DFT results

rev-vdW-DF2 predicts that NbReS4 in P-6m2 has a ΔE_f of -0.83 eV/atom. DFT (PBEsol) predicts that VNbC2 in P-6m2 (-2% biaxial strain in the (0001) plane) has a lattice parameter along the a axis of 2.967 angstrom, a lattice parameter c of 5.073 angstrom, a D_calc of 7.208 g/cm^3, a mean distance to the closest neighbouring atom of 2.102 angstrom, a shortest V–X distance (X in the first shell) of 2.071 angstrom and a longest center-to-vertex distance in the V coordination polyhedron of 2.071 angstrom. revPBE+D3(BJ) gives cubic RbPbBr3 in Pm-3m a bulk modulus of 21 GPa. HSE06@PBE predicts that ordered Al0.5Ga1.5O3 in Cm has a calculated E_g of 4.15 eV. Measurements on Al0.5Ga1.5O3 (alloy, monoclinic beta, C2/m) find a band gap of 5.15 eV (film, XPS energy loss onset). SevenNet-l3i5 (machine-learned potential) gives Sr2HfLaO6 in Fm-3m a lowest optical-branch frequency at the BZ center (negative for an imaginary mode) of -191.0 1/cm. DFT (PBE) gives Sr2HfTiO6 in Pmm2 (remark: doubtful) an orientationally averaged effective hole mass (harmonic average) of 1.354 m0. r2SCAN meta-GGA predicts that ordered Hf0.5Ti0.5O2 in P-4m2 (at 12 GPa) has a lattice parameter along the a axis of 3.431 angstrom, a lattice parameter c of 5.013 angstrom, a D_calc of 8.172 g/cm^3, a mean distance to the closest neighbouring atom of 1.968 angstrom, a shortest Hf–X distance (X in the first shell) of 1.991 angstrom and a longest center-to-vertex distance in the Hf coordination polyhedron of 1.991 angstrom. As measured, Hf0.5Ti0.5O2 (Pbcn) at ambient pressure has a density of 7.21 g/cm³. DFT (PBE) gives WCo7 in Pmm2 (+1% biaxial strain in the (100) plane) a lattice parameter along the a axis of 2.561 angstrom, a unit-cell parameter b of 4.102 angstrom, a lattice parameter c of 8.794 angstrom, a D_calc of 10.72 g/cm^3, a mean distance to the closest neighbouring atom of 2.486 angstrom and a shortest Co–X distance (X in the first shell) of 2.455 angstrom. PET-MAD-S 1.6 (machine-learned potential) predicts that elpasolite Cs2KInF6 in Fm-3m (+4.5% shear strain between [110] and [001]) has an elastic strain energy of 1.474 meV atom⁻¹ and a shear stress of 0.539 GPa. DFT (PBE) gives PbSb2O6-type SrSb2O6 in P-31m (+3% biaxial strain in the (0001) plane) a lattice parameter along the a axis of 5.514 angstrom, a lattice parameter c of 5.316 angstrom, a D_calc of 5.067 g/cm^3, a mean distance to the closest neighbouring atom of 2.110 angstrom, a shortest Sr–X distance (X in the first shell) of 2.610 angstrom and a longest center-to-vertex distance in the Sr coordination polyhedron of 2.610 angstrom. Experimentally, unstrained SrSb2O6 (P-31m) has a = 5.272, c = 5.366 Å (294 K, diffraction). DFT (PBE) predicts that AlTaO4 in P2/c has a calculated lowest direct bandgap of 3.985 eV. DFT (PBE) gives Al in Fm-3m a bulk modulus of 78 GPa. In experiments on Al (Fm-3m), the bulk modulus is 72 GPa (fcc, isothermal).